| Formula | Space group | Case | Method | Remark | Result | observed |
|---|---|---|---|---|---|---|
| YTi2Mn3 intermetallic | P4/mmm, no. 123 | - | DFT-PBEsol | - | lowest zone-centre optic mode frequency (negative when imaginary) 82.90 cm^-1 | - |
| Zr2V3Ir intermetallic | R-3m, no. 166 | - | MACE-MPA-0 (machine-learned potential) | - | lowest zone-centre optic mode frequency (negative when imaginary) 72.36 cm^-1 | - |
| TiGe | P-6m2 | on the lattice of SnGe | DFT-r2SCAN | - | net magnetic moment μ 0.25 μ_B/atom | - |
| FrRbAg2Te2 (francium rubidium silver telluride) | C2/m, no. 12 | - | DFT-r2SCAN | - | unit cell dimension a 8.372 angstrom; length of lattice vector b 4.838 angstrom; cell parameter along the c axis 10.91 angstrom; crystal density 5.857 g/cm3; avg. NN distance r_NN 3.162 angstrom; average distance from Te to its 3 nearest neighbors 2.792 angstrom | - |
| InSnP | F-43m | - | PET-OMat-S (machine-learned potential) | - | formation energy per atom 0.37 eV per atom | - |
| rhombohedral La2MnNiO6 | - | - | DFT-r2SCAN | - | highest spin magnetic moment among all atomic sites 2.770 Bohr magnetons | La2MnNiO6 (double perovskite): ordered moment = 3 μB (ceramic, for Mn, neutron diffraction) |
| Sr6Mg3Zn2Cu intermetallic | Cmmm, no. 65 | - | DFT-r2SCAN | - | calculated energy band gap 0.00 eV | - |
| SrCa3Ag6Ga2 | R3m | - | PET-MAD-S 1.6 (machine-learned potential) | - | formation energy per atom -0.30 eV per atom | - |
| orthorhombic ZnGeN2 | Pna21, no. 33 | - | DFT-PBEsol | without LO-TO splitting | maximum zone-center phonon frequency (no LO-TO splitting) 761 cm^-1 | highest zone-centre phonon = 785.9 cm⁻¹ (single crystal, polarized micro-Raman) |
| Mg2ZnCdHf2O8 | Imm2, no. 44 | - | PBE0 | - | compression modulus 147 GPa | - |
| BaRu2Sb2 (barium ruthenium antimonide) | I4/mmm, no. 139 | - | DFT-r2SCAN | - | formation energy per atom -0.53 eV per atom | - |
| Re2CoZn | P4mm | on the lattice of Mn2CoZn | TPSS | - | average DOS within approximately ±0.2 eV of the Fermi level 0.877 states/eV per atom; average electron speed at the Fermi level 2.483 10⁵ m/s | - |
| BaFeSeO6 | P312, no. 149 | - | TASK | - | net magnetic moment μ 0.22 μ_B/atom | - |
| Ca4As2HBr | R-3m, no. 166 | - | rSCAN | - | mean atomic volume 25.5 Å3/atom | - |
| BaLaZn2Sb2 (barium lanthanum zinc antimonide) | P-3m1, no. 164 | - | rSCAN | - | average DOS within approximately ±0.2 eV of the Fermi level 0.552 states/eV per atom | - |
| HgCdSe2 (mercury cadmium selenide) | Pmc21, no. 26 | - | DFT-r2SCAN | - | mean atomic volume 29.2 Å3/atom | - |
| Si3GeTe4I4 | P1 | -2.25% biaxial strain in the (010) plane, other dimensions held | sX-LDA | - | calculated lowest direct bandgap 0.960 eV | - |
| WZrTi2N4 (tungsten zirconium titanium nitride) | Pmm2, no. 25 | - | PBEsol+DMFT | - | calculated energy band gap 0.00 eV | - |
| Ta2W3IrAl2 intermetallic | P4mm, no. 99 | - | MACE-MPA-0 (machine-learned potential) | - | formation energy per atom -0.16 eV per atom | - |
| FeSi-type PtAl | - | - | DFT-r2SCAN | - | unit cell dimension a 4.878 angstrom; crystal density 12.71 g/cm3; avg. NN distance r_NN 2.603 angstrom; shortest bond length from Pt to its first coordination sphere 2.603 angstrom; d_max from Pt to its first coordination shell 2.625 angstrom | a = 4.863 Å (FeSi type, powder XRD with LaB6 standard), density = 12.8 g/cm³ (X-ray) |
| SrPdSi3 | I4mm | - | DFT-r2SCAN | - | formation energy per atom -0.53 eV per atom | - |
| Ba2ZrPbO6 (barium zirconium lead oxide) | Fm-3m, no. 225 | uniaxial strain ε = +0.5% along [111] | MS0 | - | mean atomic volume 15.4 Å3/atom | - |
| Fr2AgBiCl6 (francium silver bismuth chloride) | Fm-3m, no. 225 | - | r²SCAN+D3(BJ)-ATM | - | conduction-band effective mass 0.38 m0 | - |
| Ru3ZnSi2 (ruthenium zinc silicide) | P4/mmm, no. 123 | - | MACE-MPA-0 (machine-learned potential) | - | mean atomic volume 13.0 Å3/atom | - |
| PtGe3S4Se2Te2 | P1, no. 1 | - | rVV10 | - | compression modulus 39 GPa | - |
| SnGe8Pb3 | Pmm2, no. 25 | at p = 1 GPa | DFT-PBEsol | - | mean atomic volume 27.5 Å3/atom | - |
| RbAsCl3F | P1, no. 1 | -4.5% biaxial strain in (001), no Poisson relaxation | r²SCAN0 | - | calculated energy band gap 5.47 eV | - |
| YHS2 | Pmn21, no. 31 | - | MACE-MPA-0+D3(BJ) (machine-learned potential) | - | G_Hill 17.32 GPa; VRH-averaged elastic modulus E 42.90 GPa; highest Γ-point phonon frequency of the simulation cell 2525 cm^-1; Poisson's ratio (Voigt–Reuss–Hill average) 0.239 | - |
| In2PAs | P3m1, no. 156 | (0001) plane strained biaxially by +1.2% | DFT-r2SCAN | - | unit cell dimension a 4.290 angstrom; cell parameter along the c axis 13.84 angstrom; crystal density 5.051 g/cm3; avg. NN distance r_NN 2.599 angstrom; shortest bond length from P to its first coordination sphere 2.570 angstrom; d_max from P to its first coordination shell 2.603 angstrom | - |
| CaZnGe | P63/mmc | - | vdW-DF3-opt1 | - | mean atomic volume 20.7 Å3/atom | - |
| Sn6As5P | Cm, no. 8 | - | r²SCAN+rVV10 | - | average distance from P to its 3 nearest neighbors 2.561 angstrom; average distance from As to its 3 nearest neighbors 2.652 angstrom | - |
| CoRu3Sn8 intermetallic | P422, no. 89 | - | HSEsol | - | average DOS within approximately ±0.4 eV of the Fermi level 0.421 states/eV per atom | - |